DFT results

BeZn3O4 (Cm), Cu substituting for Zn (site 2 of 3), 16.7% Cu; AM05; computed max. energy gap near EF: 0.769 eV; computed HOMO-LUMO energy gap ΔEHL: 0.000 eV
CdZnSe2 (R3m, no. 160); DFT-PBEsol; computed minimum direct band gap: 0.601 eV; vs experimental value: CdZnSe2 (alloy, F-43m): band gap 2.1 eV (experimental value quoted from Adachi's 2009 compilation)
Pd2Ni3(1 0 0) slab (C2/m, no. 12), 7.4 Å film; DFT-PBE; γ_surf: 1.83 J m⁻²
CsRbCd2F6 (Fm-3m, no. 225); HSE06@PBE; computed electronic band gap: 5.10 eV
PaPt3 (P63/mmc), (0001) surface, 10.1 Å film; DFT (LDA); workfunction: 4.68 eV
Bi3Te2Se (P3m1, no. 156), neutral V_Bi defect (site 4 of 6), 36-atom cell, from the pure elements; r²SCAN+D4 (remark: doubtful: it includes the strain energy of another functional's geometry); formation energy E_f: 2.13 eV
scheelite-type strontium molybdate(0 0 1) slab, 12.2 Å film; DFT-PBE; electron affinity: 3.55 eV
NbWAl6 (P4/mmm, no. 123), neutral V_Al defect (next to 8 Al and 4 W), 32-atom cell; DFT-PBEsol (remark: doubtful); near-Fermi-level density of states (DOS, window half-width ≈ 0.4 eV): 0.162 states/eV per atom
PbCdSTe(11-20) slab (R3m, no. 160), 6.4 Å film; RPBE; computed minimum direct band gap: 2.067 eV
CdZnAsI(11-20) slab (R3m, no. 160), 8.9 Å film; DFT-PBE (remark: doubtful: it includes the strain energy of another functional's geometry); γ_surf: 0.12 J m⁻²
rock-salt KCl (Fm-3m), (001) surface, 15.6 Å film; DFT-r2SCAN (remark: doubtful: it includes the strain energy of another functional's geometry); γ_surf: 0.15 J m⁻²; vs experimental value: surface energy 0.11 J/m² (single crystal, (001) face, 298 K, in air, cleavage)
niobium phosphide (NbP) (I4_1md, no. 109); DFT-PBEsol; lattice parameter along the a axis: 3.319 angstrom; lattice parameter c: 11.28 angstrom; ρ: 6.618 g cm⁻³; ⟨dNN⟩: 2.518 angstrom; shortest nearest-neighbor distance: 2.518 angstrom; vs experimental value: a = 3.335, c = 11.379 Å (non-centrosymmetric tetragonal, 300 K, powder XRD), density 6.48 g/cm³ (β)
Zn4S3Te (P3m1); Stillinger-Weber (force field); single-crystal elastic constant C44: 25.95 GPa; Poisson's ratio (Hill): 0.349; vL (polycrystal): 5.846 km s⁻¹; polycrystalline transverse sound velocity: 2.814 km s⁻¹; Debye temperature from elastic constants: 335.1 K
SnGe3 (R3m, no. 160), As_Ge defect (next to 1 Ge and 3 Sn), 1 in 21; DFT-PBEsol (remark: doubtful); near-Fermi-level density of states (DOS, window half-width ≈ 0.4 eV): 0.142 states/eV per atom
Ge3Si3N8 (R3, no. 146), neutral V_N defect (next to 1 Ge and 2 Si), 28-atom cell; DFT-PBE; net μ_spin per cell: 1 μ_B; highest spin magnetic moment among all atomic sites: 0.088 μ_B
ScGaAlN3 (P3m1); MACE-MPA-0 (machine-learned potential); ΔHf: -1.16 eV per atom